Computed values

1. monoclinic Mo2Se3Te (P2/m): rev-vdW-DF2 E_f -0.55 eV/atom
2. InGaWO6 (P-421m): PET-OMat-S (machine-learned potential) mean atomic volume 11.9 Å³/atom
3. monoclinic In3GaS4 (P2/m): DD-RSH-CAM theoretical largest gap near EF 2.509 eV, theoretical ε(lowest unoccupied) − ε(highest occupied) 2.509 eV
4. monoclinic Ga2TeS (Cm), neutral point defect Va_{Ga} (site 1 of 6), 36-atom supercell, elemental reference states: rMS-RPBEl (remark: doubtful: it includes the strain energy of another functional's geometry) ΔEf 2.22 eV
5. VIrCuGa, film, in (110) orientation,, thickness ≈ 10 Å: r²SCAN density of states within about 0.2 eV of the Fermi energy 0.370 states/eV per atom, spin polarization near the Fermi level -14.05 %, largest single-site spin moment (m_max) 1.770 Bohr magnetons
6. cubic PtGe2(311) surface (Fm-3m), 9.0 Å slab: MACE-MPA-0 (machine-learned potential) γ_surf 1.00 J/m^2
7. orthorhombic Ga8PAs7 (Pmm2), neutral point defect As_{Ga} (site 5 of 5), 32-atom supercell, elemental reference states: HSE06 (remark: doubtful: it includes the strain energy of another functional's geometry) ΔEf 2.68 eV
8. NaBeP (P4/nmm), (100) surface, 13.1 Å film: sX-LDA CBM depth below vacuum 2.47 eV
9. Cu3Nb2O8 (P-1): r2SCAN+rVV10 (remark: not the ground state) largest single-site spin moment (m_max) 0.682 Bohr magnetons; vs measured: ordered moment = 0.69 μB (triclinic, polar helicoidal magnetic phase, powder, for Cu, 1.6 K)
10. LaScPd6 (P4/mmm), neutral Sc vacancy, 32-atom cell, from the pure elements: r2SCAN-L (remark: doubtful: it includes the strain energy of another functional's geometry) ΔEf 4.59 eV
11. Pt2Pd2Sn, film, in (100) orientation,, approximately 9 Å in thickness, {100}-oriented in the parent tetragonal frame, nickel in place of the outermost palladium: HSE06 theoretical energy band gap 0.00 eV
12. monoclinic Na3FeF6, neutral point defect Va_{F} (site 1 of 3), 40-atom supercell: HISS theoretical ε(lowest unoccupied) − ε(highest occupied) 1.026 eV, net spin magnetisation per cell 19 Bohr magnetons, largest single-site spin moment (m_max) 4.324 Bohr magnetons
13. hexagonal YAuSi(10-10) surface (P-62m), 18.0 Å slab: r²SCAN γ_surf 1.59 J/m^2
14. rock salt NbC, point defect Ce_{Nb}, 1 of 16 replaced: MACE-MPA-0 (machine-learned potential) ΔE_sub 1.13 eV
15. CuB2C8N8, two-dimensional structure: HSE06 theoretical largest gap near EF 4.664 eV, theoretical ε(lowest unoccupied) − ε(highest occupied) 4.664 eV, largest single-site spin moment (m_max) 0.815 Bohr magnetons
16. rhombohedral BaNiSe2O8 (R-3), point defect N_{O} (3-fold site), 1 of 32 replaced: DD-RSH-CAM theoretical largest gap near EF 5.196 eV, theoretical ε(lowest unoccupied) − ε(highest occupied) 5.196 eV, net spin magnetisation per cell 9 Bohr magnetons, largest single-site spin moment (m_max) 1.867 Bohr magnetons
17. orthorhombic Ag2CdSiS4 (Pmn21), point defect W_{Cd}, 1 of 4 replaced: HSE06 ΔE_sub 4.22 eV
18. VW (Imma), (001) surface, 8.7 Å film: r²SCAN γ_surf 3.12 J/m^2
19. tetragonal Mg5Ni(110) surface (P4/mmm), 4.4 Å slab: r²SCAN average nearest-neighbor distance 2.764 Å, geometric slab thickness excluding atomic radii 2.459 Å, minimum atomic pair distance r_min 2.452 Å
20. cubic La3ScO (Pm-3m), neutral point defect Va_{La}, 35-atom supercell, elemental reference states: r2SCAN+SOC (remark: doubtful: it includes the strain energy of another functional's geometry) ΔEf 2.28 eV
21. orthorhombic MnPt4Zn3 (Pmmm): HSE06 longitudinal acoustic velocity (polycrystalline average) 4.325 km/s, polycrystalline transverse sound velocity 2.218 km/s, elastic Debye temperature θD 303.1 K
22. BaSi4O9 (P-6c2): PBEsol+D3(BJ) (remark: doubtful: it includes the strain energy of another functional's geometry) E_f -2.92 eV/atom
23. keithconnite (Pd20Te7): r²SCAN E_f -0.29 eV/atom
24. tetragonal Hf2FeCu (P4/mmm): PBEsol longitudinal acoustic velocity (polycrystalline average) 4.104 km/s, polycrystalline transverse sound velocity 1.862 km/s, elastic Debye temperature θD 249.9 K